Computed values

Compound  Symmetry  Case  Theory  Remark  Result  experiment
Ca2 In4 O1 S7  #160  -  HSE06  -  theoretical Eg 2.18 eV  -
ordered Hg0.2Zn0.8Te  #160  uniaxial strain ∥ [1-100]: +1.5%  vdW-DF-C09  -  theoretical Eg 0.59 eV  -
Be6S5O  P31m  +0.8% biaxial strain in the (0001) plane  HSE06+BSE  -  refractive index at 589 nm including excitonic effects 2.422  -
As1 Mg1 Tl1  #129  -  r2SCAN  doubtful: the gap is so narrow that the bands may be inverted  CBM effective mass 0.18 m_0  -
ordered Hf0.5Zr0.5TaSi  #107  -  r2SCAN  -  DOS within ~0.2 eV of EF 0.436 states/eV per atom  -
ordered Hg0.5Zn0.5Se0.5S0.5  #9  -  r2SCAN  -  theoretical lowest direct band-gap energy E_dir 0.667 eV  -
ordered Mg0.5Hg0.25Zn0.25S  #156  at 1 gigapascals  PBEsol  doubtful  mean high-frequency relative permittivity 5.704; zero-frequency electronic refractive index (directional average) 2.388  -
C1 Ge3 Pb1 Si3  #25  under biaxial strain of +3.6% in the (100) plane, other dimensions fixed  GFN1-xTB (tight binding)  without LO-TO splitting  top zone-centre optical mode 684 cm^-1  -
ordered Sr0.5Ca0.5Te  #166  -  r2SCAN  without LO-TO splitting  top zone-centre optical mode 195 cm^-1  -
Si1 Zr2  #140  -  PBEsol  -  ρλ along the c-axis 11.95 10⁻¹⁶ Ω m²  -
ordered SrSn0.5Si0.5O3  #4  -  PBEsol  -  formation energy from the elements -2.58 eV/atom  -
CaPb4Se3S2  Cm  -  sX-LDA  -  theoretical Eg 1.24 eV  -
Ba2 O6 Sc1 Ta1  #38  -  rev-vdW-DF2  -  theoretical lowest direct band-gap energy E_dir 1.651 eV  Ba2 O6 Sc1 Ta1 (Fm-3m): band gap 4.66 eV (powder, diffuse reflectance)
Na1 Se1  #12  same cell size and shape as NaS  B1WC  -  theoretical Eg 1.74 eV  -
B2 Mo1 Ta1  #5  -  r2SCAN  -  mean atomic volume 10.8 Å3/atom  -
Ca3 Se4 Sn1  #123  at 2 gigapascals  r2SCAN+D3(BJ)  -  mean atomic volume 25.3 Å3/atom  -